Calculated properties

optB88-vdW predicts that CoF₄Ni in Cmmm has a largest local spin magnetic moment μ_spin of 2.583 Bohr magnetons.
r²SCAN gives Cs6TiCrO7 in Pc a largest local spin magnetic moment μ_spin of 1.820 Bohr magnetons.
PBE+U gives Cr₃Na₂O₈Sb in R3̄m a largest local spin magnetic moment μ_spin of 2.990 Bohr magnetons.
rSCAN predicts that Ba₃Mn₄O₁₂Sr in P3̄m1 (remark: not the ground state) has a largest local spin magnetic moment μ_spin of 2.711 Bohr magnetons.
GGA-PBE predicts that Cr₃FeSi₄ in R3 (remark: doubtful) has a largest local spin magnetic moment μ_spin of 0.856 Bohr magnetons.
GGA-PBE gives FeNi₂Pb₂ in Pnma a largest local spin magnetic moment μ_spin of 2.460 Bohr magnetons.
PBE+U gives spinel Co₂O₄Zn a largest local spin magnetic moment μ_spin of 0.000 Bohr magnetons.
GGA-PBEsol gives ilmenite-type GeMnO₃ (under 5 GPa pressure) a largest local spin magnetic moment μ_spin of 4.361 Bohr magnetons. Experimentally, GeMnO3 (R-3) at ambient pressure has an ordered moment of 4.6 μB (for Mn, 4.2 K, time-of-flight neutron powder diffraction).
GGA-PBE predicts that Bi₂BrEuO₄ in P4/mmm (under biaxial strain of -2.4% in the (001) plane) has a largest local spin magnetic moment μ_spin of 5.996 Bohr magnetons, a strain-induced change in total energy of 14.21 meV atom⁻¹ and a mean in-plane stress σ∥ (positive = tensile) of -5.115 GPa.
GGA-PBEsol predicts that MnP-type FeAs in Pnma (+0.75% biaxial strain in the (100) plane) has a largest local spin magnetic moment μ_spin of 0.928 Bohr magnetons, a strain-induced change in total energy of 1.235 meV atom⁻¹ and a mean in-plane stress σ∥ (positive = tensile) of 2.038 GPa. In experiments on unstrained FeAs (MnP type, Pnma), the ordered moment is 0.51 μB (for Fe, double helix).
r²SCAN predicts that Rb4HgNi3F12 in R-3m has a largest local spin magnetic moment μ_spin of 1.740 Bohr magnetons.
GGA-PBE predicts that Fe₄Sn₄Ta₅ in I4/m has a largest local spin magnetic moment μ_spin of 2.310 Bohr magnetons.